Simulation summary

## RuNiLiO4 (P21)
PBE+U results
lattice constant a: 6.039 Å
lattice constant b: 8.319 Å
lattice constant c: 6.044 Å
β of the conventional cell: 90.10 °

## Al2GaN3 (P3m1), under biaxial strain of -0.5% in the (0001) plane
GGA-PBEsol results
lattice constant a: 3.120 Å
lattice constant c: 15.21 Å
density: 4.292 g/cm³
mean distance to the nearest neighbour: 1.902 Å
shortest distance from Al to its first shell of neighbours: 1.894 Å
longest distance from Al to its first shell of neighbours: 1.899 Å

## Ga3PO7 (R3m)
GGA-PBE results
lattice constant a: 8.018 Å
lattice constant c: 6.822 Å
density: 4.618 g/cm³
mean distance to the nearest neighbour: 1.733 Å
shortest distance from O to its first shell of neighbours: 1.529 Å
longest distance from O to its first shell of neighbours: 1.918 Å
measured: a = 7.885, c = 6.727 Å (293 K, diffraction), density = 4.843 g/cm³ (trigonal, calculated from X-ray cell)

## Mg2GeSiO6 (R3), -2.4% biaxial strain in the (0001) plane
GGA-PBEsol results
lattice constant a: 4.744 Å
lattice constant c: 13.81 Å
density: 4.541 g/cm³
mean distance to the nearest neighbour: 1.832 Å
shortest distance from Si to its first shell of neighbours: 1.757 Å
longest distance from Si to its first shell of neighbours: 1.828 Å

## ordered ZnS0.5Se0.5 (P3m1)
GGA-PBEsol results
lattice constant a: 3.879 Å
lattice constant c: 6.376 Å
density: 4.834 g/cm³
mean distance to the nearest neighbour: 2.351 Å

## ordered In0.25Al0.75Sb (Amm2), +1% strain applied along the [001] axis
GGA-PBE results
lattice constant a: 4.462 Å
lattice constant b: 8.929 Å
lattice constant c: 12.76 Å
density: 4.459 g/cm³
mean distance to the nearest neighbour: 2.719 Å
shortest distance from Sb to its first shell of neighbours: 2.684 Å

## In2CS (R-3m)
GGA-PBEsol results
lattice constant a: 3.550 Å
lattice constant c: 18.27 Å
density: 6.836 g/cm³
mean distance to the nearest neighbour: 2.478 Å

## Gd2OsSi3 (P63/mmc)
PBE+U results
lattice constant a: 8.255 Å
lattice constant c: 8.004 Å

## TiSiC2 (P3m1)
r²SCAN results
lattice constant a: 3.188 Å
lattice constant c: 21.29 Å
density: 3.545 g/cm³
mean distance to the nearest neighbour: 1.933 Å

## beta-Sn3N4 (P63/m), -2% biaxial strain in the (0001) plane
r²SCAN results
lattice constant a: 8.680 Å
lattice constant c: 3.481 Å
density: 6.027 g/cm³
mean distance to the nearest neighbour: 2.017 Å
shortest distance from N to its first shell of neighbours: 2.006 Å
longest distance from N to its first shell of neighbours: 2.047 Å
measured: unstrained Sn3N4 (γ, spinel, Fd-3m): density = 7.42 g/cm³

## CoRu (P3m1), -0.8% strain applied along the [0001] axis
GGA-PBEsol results
lattice constant a: 2.621 Å
lattice constant c: 19.98 Å
density: 11.17 g/cm³
mean distance to the nearest neighbour: 2.477 Å
shortest distance from Co to its first shell of neighbours: 2.405 Å
longest distance from Co to its first shell of neighbours: 2.621 Å

## H4AsF (P63mc)
GGA-PBE results
remark: doubtful
lattice constant a: 6.099 Å

## L12 Ni3Mn (Pm-3m)
GGA-PBE results
lattice constant a: 3.566 Å
density: 8.460 g/cm³
mean distance to the nearest neighbour: 2.522 Å
shortest distance from Ni to its first shell of neighbours: 2.522 Å
longest distance from Ni to its first shell of neighbours: 2.522 Å
measured: a = 3.58 Å (cP4)

## NiCoHfSi2 (I-4m2)
GGA-PBEsol results
lattice constant a: 3.688 Å
lattice constant c: 9.630 Å
density: 8.933 g/cm³
mean distance to the nearest neighbour: 2.356 Å

## Mn3PbFe4O12 (Immm)
PBE+U results
lattice constant a: 7.557 Å
lattice constant b: 7.560 Å
lattice constant c: 7.584 Å

## Pb3SnS2Te2 (P4/mmm)
r²SCAN results
lattice constant a: 4.430 Å
lattice constant c: 12.48 Å
density: 7.183 g/cm³
mean distance to the nearest neighbour: 3.102 Å

## Bi4Te3SSe2 (Pm), -1% uniaxial strain along [001]
PBE+D3(BJ) results
lattice constant a: 7.372 Å
lattice constant b: 4.264 Å
lattice constant c: 9.953 Å
density: 7.714 g/cm³
mean distance to the nearest neighbour: 2.916 Å
shortest distance from Bi to its first shell of neighbours: 2.739 Å

## In3Cu5O4 (C2), +0.75% biaxial strain in the (100) plane
GGA-PBE results
lattice constant a: 6.219 Å
lattice constant b: 7.453 Å
lattice constant c: 9.287 Å
density: 5.647 g/cm³
mean distance to the nearest neighbour: 1.984 Å
shortest distance from Cu to its first shell of neighbours: 1.839 Å

## SiO2 (Ima2), under biaxial strain of -3.6% in the (001) plane
GGA-PBEsol results
lattice constant a: 9.474 Å
lattice constant b: 8.328 Å
lattice constant c: 5.140 Å
density: 1.968 g/cm³
mean distance to the nearest neighbour: 1.611 Å
shortest distance from O to its first shell of neighbours: 1.602 Å
measured: unstrained SiO2 (amorphous, fused quartz fiber): density = 2.2 g/cm³

## Ga3Co (P42/mnm)
GGA-PBE results
lattice constant a: 6.274 Å
lattice constant c: 6.486 Å
density: 6.975 g/cm³
mean distance to the nearest neighbour: 2.379 Å
shortest distance from Ga to its first shell of neighbours: 2.373 Å
longest distance from Ga to its first shell of neighbours: 2.905 Å
measured: a = 6.242, c = 6.441 Å (powder X-ray diffraction with Si internal standard)

## ordered BaSnSe1.5Te1.5 (P-6m2), under an applied pressure of 2 GPa
GGA-PBE results
lattice constant a: 7.282 Å
lattice constant c: 6.913 Å
density: 5.920 g/cm³
mean distance to the nearest neighbour: 2.999 Å

## IrNi3Si8 (R-3m), +1.2% biaxial strain in the (0001) plane
GGA-PBE results
lattice constant a: 3.956 Å
lattice constant c: 37.82 Å
density: 5.764 g/cm³
mean distance to the nearest neighbour: 2.368 Å
shortest distance from Ir to its first shell of neighbours: 2.446 Å
longest distance from Ir to its first shell of neighbours: 2.463 Å

## TiSiO4 (C2), under biaxial strain of +2% in the (001) plane
GGA-PBEsol results
lattice constant a: 5.705 Å
lattice constant b: 9.880 Å
lattice constant c: 8.884 Å
density: 1.856 g/cm³
mean distance to the nearest neighbour: 1.671 Å
shortest distance from O to its first shell of neighbours: 1.613 Å

## beta-Ga2O3
GGA-PBE results
lattice constant a: 12.47 Å
lattice constant b: 3.088 Å
lattice constant c: 5.883 Å
density: 5.657 g/cm³
mean distance to the nearest neighbour: 1.890 Å
β of the conventional cell: 103.7 °
measured: a = 4.982, c = 13.433 Å (298 K, on the paper's own axes), density = 5.95 g/cm³ (β)

## AlGaO3 (R-3), under biaxial strain of -1.6% in the (0001) plane
GGA-PBE results
lattice constant a: 4.850 Å
lattice constant c: 13.53 Å
density: 5.231 g/cm³
mean distance to the nearest neighbour: 1.881 Å
shortest distance from Ga to its first shell of neighbours: 1.918 Å
longest distance from Ga to its first shell of neighbours: 2.113 Å

## Eu4OCl6 (P63mc)
PBE+U results
lattice constant a: 9.556 Å
lattice constant c: 7.262 Å
measured: a = 9.446, c = 7.161 Å (diffraction)

## PdVGe (P4/nmm)
r²SCAN results
lattice constant a: 3.670 Å
lattice constant c: 6.618 Å
density: 8.570 g/cm³
mean distance to the nearest neighbour: 2.585 Å

## SnIn3 (Cmmm), under biaxial strain of -0.75% in the (010) plane
GGA-PBE results
lattice constant a: 7.160 Å
lattice constant b: 9.127 Å
lattice constant c: 3.354 Å
density: 7.019 g/cm³
mean distance to the nearest neighbour: 3.350 Å
shortest distance from In to its first shell of neighbours: 3.350 Å

## PbCoNaO4 (Cmcm)
PBE+U results
lattice constant a: 6.012 Å
lattice constant b: 9.071 Å
lattice constant c: 7.196 Å

## CuNiCo (Imm2)
GGA-PBEsol results
lattice constant a: 2.461 Å
lattice constant b: 3.519 Å
lattice constant c: 7.410 Å
density: 9.374 g/cm³
mean distance to the nearest neighbour: 2.450 Å
shortest distance from Cu to its first shell of neighbours: 2.449 Å

## ordered Ga0.5Al0.5As (P3m1), under an applied pressure of 1.5 GPa
GGA-PBE results
lattice constant a: 4.019 Å
lattice constant c: 13.22 Å
density: 4.428 g/cm³
mean distance to the nearest neighbour: 2.464 Å
shortest distance from Al to its first shell of neighbours: 2.461 Å
longest distance from Al to its first shell of neighbours: 2.473 Å

## In3PAs2 (C2221)
r²SCAN results
lattice constant a: 6.042 Å
lattice constant b: 18.11 Å
lattice constant c: 6.041 Å
density: 5.279 g/cm³
mean distance to the nearest neighbour: 2.591 Å